Computed values

w-aluminum nitride, -1% biaxial strain in the (10-10) plane | B3LYP | calculated bandgap 6.1 eV; vs lab value: unstrained AlN (wurtzite, P63mc): band gap = 6.2 eV (298 K)
trigonal Te [P3121], +1.6% biaxial strain in the (0001) plane | HSE06+SOC (remark: doubtful: the step to a band edge, which was taken from another method's bands, may not hold here) | calculated bandgap 0.3 eV; vs lab value: unstrained Te (P3121): band gap = 0.33 eV (298 K)
Sr2TiLaO6 [Fm-3m] | r2SCAN | calculated bandgap 0.0 eV
holmium arsenide [Fm-3m], +1.5% biaxial strain in the (110) plane | revTPSS (remark: not the ground state) | calculated bandgap 0.0 eV
HfZrS2Se2 [Cm], +0.75% uniaxial strain along [001] | PBE+D3(BJ) | calculated bandgap 0.5 eV
lithium orthothiophosphate [I-42m], +0.75% biaxial strain in the (110) plane | HSE06@PBE | calculated bandgap 3.9 eV
W2MoGe3Si3 [I4mm] | r2SCAN | calculated bandgap 0.0 eV
Al4AsSb3 [I-42m], -1.2% biaxial strain in the (001) plane | PBE0@PBE | calculated bandgap 2.2 eV
RuIrGeSi [P21] | r2SCAN | calculated bandgap 0.0 eV
In2AlP3 [P3m1] | PBE | calculated bandgap 1.1 eV
Sb2SeTe2, two-dimensional (2D) nanosheet, +1% uniaxial strain along a shortest lattice vector, other dimensions held | HSE06@PBE | calculated bandgap 1.1 eV
BeGeN2 [P-6m2] | WC | calculated bandgap 0.0 eV; vs lab value: BeGeN2 (Pmc21): band gap = 4.9 eV (powder, diffuse reflectance)